Simulation summary

[PBEsol] rhombohedral Cs2Rb2HgSb2 (No. 166), on the lattice of Cs2K2HgSb2: elastic constant C33 = 31.30 GPa, elastic constant C44 = 3.39 GPa, Poisson's ratio (Hill average) = 0.327, longitudinal speed of sound in a polycrystal = 2.188 km/s, transverse speed of sound in a polycrystal = 1.111 km/s, elastic Debye temperature = 101.6 K
[PBEsol] tetragonal ZrNiPdSi2 (No. 119): elastic constant C33 = 294.9 GPa, elastic constant C44 = 83.89 GPa, Poisson's ratio (Hill average) = 0.321, longitudinal speed of sound in a polycrystal = 6.228 km/s, transverse speed of sound in a polycrystal = 3.200 km/s, elastic Debye temperature = 437.7 K
[r2SCAN] hexagonal CrWPt6 (No. 187): elastic constant C33 = 392.5 GPa, elastic constant C44 = 62.15 GPa, largest spin moment on one atom = 3.372 μB, Poisson's ratio (Hill average) = 0.351, longitudinal speed of sound in a polycrystal = 4.468 km/s, transverse speed of sound in a polycrystal = 2.140 km/s
[LDA] trigonal KNa2Cl3 (No. 164): elastic constant C33 = 44.88 GPa, elastic constant C44 = 22.71 GPa, Poisson's ratio (Hill average) = 0.280, longitudinal speed of sound in a polycrystal = 4.622 km/s, transverse speed of sound in a polycrystal = 2.555 km/s, elastic Debye temperature = 298.2 K
[PBEsol] Hf3Nb2C3N2 (I4/mmm): elastic constant C33 = 592.9 GPa, elastic constant C44 = 158.2 GPa, Poisson's ratio (Hill average) = 0.224, longitudinal speed of sound in a polycrystal = 6.886 km/s, transverse speed of sound in a polycrystal = 4.107 km/s, elastic Debye temperature = 600.7 K
[PBEsol] tetragonal Hf6ZrTiO2 (No. 123): elastic constant C33 = 241.3 GPa, elastic constant C44 = 93.44 GPa, Poisson's ratio (Hill average) = 0.262, longitudinal speed of sound in a polycrystal = 4.669 km/s, transverse speed of sound in a polycrystal = 2.653 km/s, elastic Debye temperature = 339.1 K
[r2SCAN] Ta3W2CN4 (P3m1), on the lattice of Ta3Zr2CN4: elastic constant C33 = 679.5 GPa, elastic constant C44 = 160.9 GPa, Poisson's ratio (Hill average) = 0.204, longitudinal speed of sound in a polycrystal = 6.017 km/s, transverse speed of sound in a polycrystal = 3.669 km/s, elastic Debye temperature = 534.7 K
[PBEsol] tetragonal La4PSe3 (No. 139): elastic constant C33 = 191.3 GPa, elastic constant C44 = 22.70 GPa, Poisson's ratio (Hill average) = 0.279, longitudinal speed of sound in a polycrystal = 4.582 km/s, transverse speed of sound in a polycrystal = 2.537 km/s, elastic Debye temperature = 280.2 K
[r2SCAN] tetragonal Ba2TaPbO6 (No. 123): elastic constant C33 = 207.1 GPa, elastic constant C44 = 52.73 GPa, Poisson's ratio (Hill average) = 0.263, longitudinal speed of sound in a polycrystal = 5.177 km/s, transverse speed of sound in a polycrystal = 2.938 km/s, elastic Debye temperature = 390.4 K
[r2SCAN] tetragonal Pd6AuPt (No. 123): elastic constant C33 = 225.5 GPa, elastic constant C44 = 70.15 GPa, Poisson's ratio (Hill average) = 0.390, longitudinal speed of sound in a polycrystal = 4.235 km/s, transverse speed of sound in a polycrystal = 1.798 km/s, elastic Debye temperature = 244.0 K
[HSE06] tetragonal Pt5AlGe (No. 123), on the lattice of Pt5InGe: elastic constant C33 = 241.9 GPa, elastic constant C44 = 77.82 GPa, Poisson's ratio (Hill average) = 0.321, longitudinal speed of sound in a polycrystal = 4.085 km/s, transverse speed of sound in a polycrystal = 2.098 km/s, elastic Debye temperature = 276.2 K
[PBEsol] tetragonal Cs2GeCl5Br (No. 107): elastic constant C33 = 16.97 GPa, elastic constant C44 = 7.72 GPa, Poisson's ratio (Hill average) = 0.269, longitudinal speed of sound in a polycrystal = 2.359 km/s, transverse speed of sound in a polycrystal = 1.327 km/s, elastic Debye temperature = 141.2 K
[r2SCAN] trigonal Rb2Sn2AsBi (No. 156): elastic constant C33 = 36.92 GPa, elastic constant C44 = 15.24 GPa, Poisson's ratio (Hill average) = 0.251, longitudinal speed of sound in a polycrystal = 2.896 km/s, transverse speed of sound in a polycrystal = 1.669 km/s, elastic Debye temperature = 164.9 K
[r2SCAN] rhombohedral Ba4Pd4Li3AuZn4 (No. 160): elastic constant C33 = 58.08 GPa, elastic constant C44 = 10.99 GPa, Poisson's ratio (Hill average) = 0.337, longitudinal speed of sound in a polycrystal = 3.208 km/s, transverse speed of sound in a polycrystal = 1.590 km/s, elastic Debye temperature = 183.0 K
[PBEsol] tetragonal YLuZr6Cu4 (No. 107): elastic constant C33 = 140.9 GPa, elastic constant C44 = 58.21 GPa, Poisson's ratio (Hill average) = 0.308, longitudinal speed of sound in a polycrystal = 4.575 km/s, transverse speed of sound in a polycrystal = 2.408 km/s, elastic Debye temperature = 297.9 K
[HSE06+D3] trigonal TeAsCl (No. 156): elastic constant C33 = 25.20 GPa, elastic constant C44 = 9.63 GPa, Poisson's ratio (Hill average) = 0.226
[r2SCAN] tetragonal HfTaZr2Ge2 (No. 99): elastic constant C33 = 302.9 GPa, elastic constant C44 = 59.96 GPa, Poisson's ratio (Hill average) = 0.328, longitudinal speed of sound in a polycrystal = 4.574 km/s, transverse speed of sound in a polycrystal = 2.313 km/s, elastic Debye temperature = 289.9 K
[r2SCAN+rVV10] trigonal Sn2SiSSe5 (No. 156), on the lattice of Sn2GeSSe5: elastic constant C33 = 26.28 GPa, elastic constant C44 = 9.77 GPa, Poisson's ratio (Hill average) = 0.243
[BEEF-vdW] Sc3Cd2In (P4/mmm): elastic constant C33 = 73.86 GPa, elastic constant C44 = 57.65 GPa, Poisson's ratio (Hill average) = 0.309
[LDA] tetragonal TlInSe2: elastic constant C33 = 85.54 GPa, elastic constant C44 = 15.54 GPa, Poisson's ratio (Hill average) = 0.292, longitudinal speed of sound in a polycrystal = 2.808 km/s, transverse speed of sound in a polycrystal = 1.523 km/s, elastic Debye temperature = 169.7 K; vs measured: C33 = 83.54 GPa (single crystal, ultrasonic pulse-echo overlap), C44 = 11.88 GPa (single crystal, ultrasonic pulse-echo overlap)
[r2SCAN] tetragonal ScTa2Ga4 (No. 139): elastic constant C33 = 275.3 GPa, elastic constant C44 = 71.52 GPa, Poisson's ratio (Hill average) = 0.257, longitudinal speed of sound in a polycrystal = 5.076 km/s, transverse speed of sound in a polycrystal = 2.905 km/s, elastic Debye temperature = 373.0 K
[r2SCAN] tetragonal Sr2RhCdN (No. 123): elastic constant C33 = 260.1 GPa, elastic constant C44 = 31.81 GPa, Poisson's ratio (Hill average) = 0.274, longitudinal speed of sound in a polycrystal = 4.388 km/s, transverse speed of sound in a polycrystal = 2.447 km/s, elastic Debye temperature = 285.8 K
[r2SCAN] tetragonal In4PSb3 (No. 121): elastic constant C33 = 70.85 GPa, elastic constant C44 = 32.99 GPa, Poisson's ratio (Hill average) = 0.280, Vickers hardness (empirical estimate) = 3.799 GPa, longitudinal speed of sound in a polycrystal = 3.886 km/s, transverse speed of sound in a polycrystal = 2.148 km/s
[PBEsol] rhombohedral Sc4AgNi2Cd (No. 166), on the lattice of Sc4AgNi2Zn: elastic constant C33 = 173.1 GPa, elastic constant C44 = 31.43 GPa, Poisson's ratio (Hill average) = 0.371, longitudinal speed of sound in a polycrystal = 5.130 km/s, transverse speed of sound in a polycrystal = 2.321 km/s, elastic Debye temperature = 303.4 K